Within PET-OMat-S (machine-learned potential), Ca2RuNi2 in Immm, no. 71 is found to have a B0 of 76 GPa.
Within PBEsol, Be2Zn3Se3Te2 in R3m, no. 160 (remark: without LO-TO splitting) is found to have an ω_max(Γ) of 522 cm-1.
GeS2 in P3121, no. 152 was studied in B1WC, where its calculated lowest direct band-gap energy E_dir equals 3.133 eV.
Within r2SCAN, Ta2VN3 in Amm2 is found to have a density of states within about 0.2 eV of the Fermi energy of 0.070 states/eV per atom.
Ag2CdO4 in I41/a, no. 88 was studied in SevenNet-0 (machine-learned potential) (remark: without LO-TO splitting), where its ω_max(Γ) equals 580 cm-1.
Cs2Au2ZrS3Se in P1, no. 1 was studied in AM05, where its mean atomic volume equals 28.7 Å³ per atom.
α-Zn2V2O7 in C2/c (-0.5% uniaxial strain along [001]) was studied in PBEsol, where its mean atomic volume equals 13.2 Å³ per atom. When unstrained Zn2V2O7 (C2/m) is measured, the volume is 12.71 Å³/atom (diffraction).
Within WC, TaMoN in P4/nmm, no. 129 is found to have a mean atomic volume of 12.3 Å³ per atom. In the lab, it shows a volume of 12.34 Å³/atom (diffraction).
Within GFN1-xTB (tight binding), PtS in P42/m, no. 84 (uniaxial ε_[110] = -4.5%, ε⊥ = 0) is found to have a lowest zone-center optical phonon frequency (negative if imaginary) of 66.64 cm-1.
Within PBEsol, YIrCoSi2 in I-4m2, no. 119 is found to have a B0 of 173 GPa.
Nb2Pt in I4/mcm, no. 140 was studied in PET-OMat-S (machine-learned potential), where its B0 equals 206 GPa.
Within r2SCAN, Sr3Ga2SnPb in Imm2, no. 44 is found to have a calculated band gap of 0.00 eV.
Na3Ag3As2 in R-3m, no. 166 was studied in GW (G0W0@r2SCAN), where its calculated band gap equals 0.64 eV.
Within LDA, Kr in Pm-3n (at 3 GPa) is found to have a lowest zone-center optical phonon frequency (negative if imaginary) of 31.08 cm-1.
Within WC, AlB3P2As2 in P3m1, no. 156 ((0001)-plane biaxial strain: +2%) is found to have a density of states within about 0.2 eV of the Fermi energy of 0.101 states/eV per atom.
SrGaAlSe4 in P4/nbm, no. 125 was studied in Hartree-Fock, where its stiffness matrix element C33 equals 96.83 GPa, its stiffness matrix element C44 equals 16.57 GPa, its polycrystalline Poisson's ratio ν (Hill average) equals 0.247, its longitudinal sound speed in the polycrystalline material equals 3.575 km s⁻¹, its polycrystalline transverse sound velocity equals 2.071 km s⁻¹ and its θD from the mean sound velocity equals 219.5 K.
Within PBEsol, In2Ga2AlAs5 in Imm2 (remark: without LO-TO splitting) is found to have an ω_max(Γ) of 351 cm-1.
Within r2SCAN+rVV10, L12 ZrPt3 in Pm-3m (+0.75% biaxial strain in the (001) plane) is found to have a mean atomic volume of 16.3 Å³ per atom. In experiments on unstrained ZrPt3 (Pm-3m), the volume is 15.88 Å³/atom (diffraction).
La4N2S3 in C2/c, no. 15 (-1.5% uniaxial deformation along [010]) was studied in PBEsol (remark: without LO-TO splitting), where its ω_max(Γ) equals 539 cm-1.
Mg2ScSn in P4/mmm, no. 123 (+2.4% biaxial (001) strain at constant perpendicular cell length) was studied in vdW-DF-cx, where its calculated band gap equals 0.00 eV.
Within HSE06, Ti3C2Ga MAX phase is found to have a calculated band gap of 0.00 eV.
YZr2N3 in P-3m1, no. 164 was studied in HSE06, where its formation energy per atom equals -1.86 eV/atom.
SrPbSO6 in P312 was studied in MACE-MPA-0+D3(BJ) (machine-learned potential), where its mean atomic volume equals 13.6 Å³ per atom.
GeBi2Te4 in R-3m, no. 166 (uniaxial ε_[1-100] = -3.6%, ε⊥ = 0) was studied in r2SCAN+rVV10, where its mean nearest-neighbour distance equals 2.979 Å, its shortest center-to-vertex distance in the Te coordination polyhedron equals 2.937 Å and its largest Te–ligand distance in the first coordination shell equals 3.243 Å.
Ni4Al3Ge in Im-3m was studied in PET-OMat-S (machine-learned potential), where its G_Hill equals 57.84 GPa, its VRH Young's modulus equals 154.5 GPa, its ω_max(Γ) of the simulation cell equals 340.6 cm-1, its E_mix (ref. NiAl and NiGe, both Pm-3m) equals -5.815 meV/atom, its polycrystalline Poisson's ratio ν (Hill average) equals 0.336 and its longitudinal sound speed in the polycrystalline material equals 5.924 km s⁻¹.
Within HSE06, HfNbMo2 in P4/mmm, no. 123 is found to have a density of states within about 0.2 eV of the Fermi energy of 0.905 states/eV per atom and a ⟨vF⟩ of 5.319 10⁵ m/s.
Within PBEsol, MgYPdAg in R3m, no. 160 (using the MgLaPdAg cell parameters) is found to have a phonon contribution to the basal-plane electrical resistivity at 300 K of 14.17 μΩ·cm, a phonon-limited resistivity along the c axis at 300 K of 34.03 μΩ·cm, an electron-phonon coupling strength λ of 0.385 and a 300 K electron mean free path of 7.420 nm.
ZrIr2Li in P4/mmm, no. 123 was studied in vdW-DF3-opt1 (remark: doubtful), where its ⟨vF⟩ equals 4.823 10⁵ m/s.
Pb4GeSn3 in Amm2 (-0.8% biaxial strain in the (010) plane) was studied in r2SCAN, where its lowest zone-center optical phonon frequency (negative if imaginary) equals 14.15 cm-1.
Within GFN1-xTB (tight binding), Ag2ZnI4 in I-4 is found to have a θD from the mean sound velocity of 118.3 K.
Within PBEsol, ordered Cd0.2Zn0.8Te in R3m, no. 160 is found to have a stiffness matrix element C13 of 29.07 GPa, a stiffness matrix element C33 of 89.08 GPa, a stiffness matrix element C44 of 18.47 GPa, a polycrystalline Poisson's ratio ν (Hill average) of 0.306, a longitudinal sound speed in the polycrystalline material of 3.634 km s⁻¹ and a polycrystalline transverse sound velocity of 1.920 km s⁻¹.
LaCu3Al2 in P6/mmm, no. 191 was studied in HSE12s+SOC, where its calculated band gap equals 0.00 eV.